Q: What does SevenNet-0 (machine-learned potential) give for tetragonal La3FeAl2O9 (P4/mmm) (+1% biaxial strain in the (110) plane)?
A: The volume is 11.6 Å³/atom.

Q: What does rigid-ion Morse (force field) give for tetragonal ordered Ba0.5Sr0.5ZrO3 (P4/mmm) (at 6 GPa)?
A: The volume is 14.1 Å³/atom.

Task: estimate the DFT-PBEsol result for monoclinic ordered GeS0.5Te0.5 (Cm) (-3% uniaxial strain along [010]).
Answer: volume 22.6 Å³/atom

Task: estimate the MACE-MPA-0 (machine-learned potential) result for PdNiGe2 (Pmn21) (+0.5% uniaxial strain along [001]).
Answer: volume 15.2 Å³/atom

Task: estimate the PBEsol+D3(BJ) result for hexagonal MgF2 (P6_3/mmc).
Answer: volume 12.8 Å³/atom
In the lab, MgF2 (P42/mnm) shows a volume of 10.73 Å³/atom (diffraction).

Task: estimate the DFT-PBE result for rutile SnO2 (P4_2/mnm).
Answer: volume 12.6 Å³/atom
As measured, it has a volume of 11.91 Å³/atom (diffraction).

Task: estimate the DFT (LDA) result for Zn2SiGeAs4 (Pc).
Answer: volume 21.3 Å³/atom

Q: What does PET-MAD-S 1.6 (machine-learned potential) give for tetragonal NbP (I4_1md) (+0.75% biaxial strain in the (110) plane)?
A: The volume is 16.2 Å³/atom.

Task: estimate the PET-OMat-S+D3(BJ) (machine-learned potential) result for trigonal WSSe (P3m1).
Answer: volume 18.7 Å³/atom

Task: estimate the SevenNet-0 (machine-learned potential) result for orthorhombic ordered FeSe0.5Te0.5 (Pmmn) (-2.4% uniaxial strain along [001]) (remark: doubtful: it relaxed to a cell whose proportions differ from the given one's by over 8%).
Answer: volume 16.7 Å³/atom

Q: What does PET-OMAD-S (machine-learned potential) give for tetragonal Ga3As2Bi (I-4m2)?
A: The volume is 25.5 Å³/atom.

Q: What does DFT (LDA) give for orthorhombic ordered InP0.4Sb0.6 (Imm2) (+2% uniaxial strain along [010])?
A: The volume is 30.3 Å³/atom.

Q: What does AM05 give for SnGe2Se3 (P-3m1) (+1% biaxial strain in the (0001) plane)?
A: The volume is 23.4 Å³/atom.

Task: estimate the LAK result for rock-salt ScS (Fm-3m).
Answer: volume 18.3 Å³/atom
Experimentally, ScS (Fm-3m) has a volume of 17.23 Å³/atom (diffraction).

Task: estimate the PBEsol+D3(BJ) result for 4H-SiC.
Answer: volume 10.2 Å³/atom
In experiments on SiC (24-layer polytype, R3m), the volume is 10.37 Å³/atom (diffraction).

Q: What does DFT-PBEsol give for monoclinic ordered Ge1.5Si1.5N4 (C2)?
A: The volume is 10.4 Å³/atom.

Task: estimate the PBE+D3(BJ) result for BiTe (P-3m1) (+1.2% biaxial strain in the (0001) plane).
Answer: volume 34.0 Å³/atom
In the lab, unstrained BiTe (P-3m1) shows a volume of 33.94 Å³/atom (diffraction).

Q: What does DFT-PBE give for TaSiCSn (Pmm2) (at 7.5 GPa)?
A: The volume is 16.1 Å³/atom.

Task: estimate the r2SCAN+D3(BJ)-ATM result for triclinic Li2H6SeSO10 (P1) (+1.6% biaxial strain in the (010) plane) (remark: doubtful: this method may have relaxed the cell to another structure than the given one).
Answer: volume 9.6 Å³/atom

Task: estimate the PET-OMAD-S (machine-learned potential) result for sylvite (KCl).
Answer: volume 30.4 Å³/atom
When it is measured, the volume is 31.15 Å³/atom (diffraction).

Q: What does DFT-PBEsol give for spinel Sn3N4?
A: The volume is 13.2 Å³/atom.

Task: estimate the DFT (LDA) result for hexagonal Co7Ge4 (P-6m2) (+1% biaxial strain in the (0001) plane).
Answer: volume 11.6 Å³/atom

Task: estimate the PET-MAD-S 1.6 (machine-learned potential) result for trigonal CaZn2Te3 (P3m1) (at 2 GPa).
Answer: volume 31.4 Å³/atom

Q: What does SevenNet-l3i5 (machine-learned potential) give for Pb3ZrNb2O9 (Pmm2)?
A: The volume is 14.4 Å³/atom.

Task: estimate the DFT-PBE result for tetragonal ordered Hf0.25Ti0.75O2 (P-4m2).
Answer: volume 10.4 Å³/atom

Q: What does MACE-MPA-0 (machine-learned potential) give for monoclinic HfNb (C2/m)?
A: The volume is 20.2 Å³/atom.

Q: What does DFT (r2SCAN) give for tetragonal RhCo3Ni4Al8 (P4/mmm)?
A: The volume is 11.8 Å³/atom.

Task: estimate the PET-OMAD-S (machine-learned potential) result for MgZnO2 (P-6m2).
Answer: volume 11.2 Å³/atom

Task: estimate the DFT-PBEsol result for Cr3GaO (Pm-3m) (at 5 GPa).
Answer: volume 10.6 Å³/atom

Task: estimate the PET-OMat-S (machine-learned potential) result for Sn4GeSeTe4 (R3m).
Answer: volume 31.3 Å³/atom

Q: What does DFT-PBEsol give for rhombohedral ordered Na0.5Li0.5NbO3 (R3) (-2% biaxial strain in the (0001) plane)?
A: The volume is 11.0 Å³/atom.

Task: estimate the PET-OMat-S (machine-learned potential) result for K2PdF4 (I4/mmm) (-1% biaxial strain in the (001) plane).
Answer: volume 17.5 Å³/atom